Computed values

ordered In0.5Ga0.5Te, freestanding sheet
functional: PBE+D3
calculated lowest direct band-gap energy E_dir: 1.305 eV

ordered FeS0.5Te0.5, freestanding sheet, uniaxially strained in-plane by +4.8%, normal to a shortest lattice vector, remaining dimensions unchanged
functional: MS2
DOS near EF (about ±0.2 eV): 0.653 states/eV per atom

HfTaWC3 (C2/c)
functional: PET-MAD-S 1.6 (machine-learned potential)
remark: without LO-TO splitting
maximum zone-center phonon frequency (no LO-TO splitting): 678 cm-1

zinc-blende Si0.5Ge0.5, -1.2% equibiaxial strain in (110)
functional: PET-OMAD-S (machine-learned potential)
V/N: 21 A^3/atom

GaAlNSb (Pmm2)
functional: revTPSS
DOS near EF (about ±0.2 eV): 0.298 states/eV per atom
mean Fermi speed: 7.799 10⁵ m/s

cubic perovskite CsMgF3
functional: r²SCAN
calculated energy gap: 8.0 eV

Ta2O5 (Cmmm), -1% equibiaxial strain in (100)
functional: HSE06@PBE
calculated lowest direct band-gap energy E_dir: 4.568 eV
lab value: unstrained Ta2O5 (Amm2): band gap = 4.0 eV (powder, diffuse reflectance)

LiInO2 (I4_1/amd), under uniaxial strain of +1% in the [001] direction
functional: PBEsol
V/N: 11 A^3/atom

MnFeNi2 (Pmmm), -2% equibiaxial strain in (001)
functional: PBEsol
distance from Mn to its farthest first-shell neighbor: 2.514 Å
lattice strain Δd/d0 of the (001) planes: 1.363 %

GeVCSn (P3m1)
functional: PBE
remark: doubtful: it includes the strain energy of another functional's geometry
heat of formation: 0.7 eV atom⁻¹

Sr2HfTiO6 (P4mm), +3% biaxial strain in the (001) plane
functional: MACE-MPA-0+D3(BJ) (machine-learned potential)
V/N: 14 A^3/atom

PdTe2 (Pa-3)
functional: MACE-MPA-0 (machine-learned potential)
remark: doubtful: it includes the strain energy of another functional's geometry
heat of formation: -0.3 eV atom⁻¹
lab value: PdTe2 (P-3m1): formation enthalpy = -75.75 kJ/mol (298.15 K, solution calorimetry)

YLuO3 (P3m1)
functional: PBEsol
V/N: 13 A^3/atom

ordered PbS0.5Se0.5 (R-3m), +3% equibiaxial strain in (11-20)
functional: PBE
calculated energy gap: 0.3 eV
lab value: unstrained PbS0.5Se0.5 (alloy, Fm-3m): band gap = 0.33 eV (300 K)

ordered Al0.5In1.5O3 (R-3), ordered R3 structure with 12% unlike-atom pairs
functional: r²SCAN
configurational energy relative to the ordered R3 structure containing 50% unlike pairs: 24.88 meV/atom

MoSnS4, sheet
functional: PBE
workfunction: 5.7 eV

Sr2ZrRuO6 (I4/m), under uniaxial strain of -1% in the [001] direction
functional: PBE
DOS near EF (about ±0.2 eV): 0.270 states/eV per atom
spin polarization ratio near the Fermi energy: -98.39 %
largest local magnetic moment (spin contribution): 1.408 Bohr magnetons
strain-induced change in total energy: 1.220 meV/atom
uniaxial stress (+ tensile, − compressive): -2.924 GPa

AgLiZnS2 (I-4m2)
functional: PBEsol
V/N: 17 A^3/atom

MoW3S2Se6, freestanding sheet, in-plane εxx = εyy = +2%
functional: HSE06@PBE
calculated lowest direct band-gap energy E_dir: 1.911 eV

Au5Pd3Sn8 (P-3m1), -0.75% equibiaxial strain in (0001)
functional: r²SCAN
a: 4.187 Å
c-axis length: 22.75 Å
D_calc: 10.84 g/cm^3
average nearest-neighbor distance: 2.782 Å
minimum first-shell distance around Au: 2.809 Å
distance from Au to its farthest first-shell neighbor: 2.927 Å

In2Ga2Se3Te (P3m1), -0.8% equibiaxial strain in (0001)
functional: PBE0@PBE
calculated energy gap: 1.7 eV

orthorhombic MgGeN2 (Pna21), -2.25% biaxial strain in the (001) plane
functional: HSE06@PBE
calculated lowest direct band-gap energy E_dir: 4.098 eV
lab value: MgGeN2 (Pna21): band gap = 4.28 eV (film, optical transmittance)

YTaO4 (P-4m2)
functional: PBEsol
hole effective mass (harmonic mean over directions): 1.276 m₀

wurtzite GaN (P6_3mc)
functional: MACE-MPA-0 (machine-learned potential)
isotropic shear modulus μ (Hill approximation): 102.0 GPa
Hill Young's modulus EH: 251.1 GPa
elastic modulus C11: 309.8 GPa
elastic modulus C12: 103.0 GPa
elastic modulus C13: 56.23 GPa
elastic modulus C33: 346.5 GPa
lab value: shear modulus = 121 GPa (wurtzite, single crystal, indentation), Young's modulus = 295 GPa (nanoindentation), C11 = 390 GPa (wurtzite, single crystal, bulk), C12 = 145 GPa (wurtzite, single crystal, bulk), C13 = 106 GPa (wurtzite, single crystal, bulk), C33 = 398 GPa (wurtzite)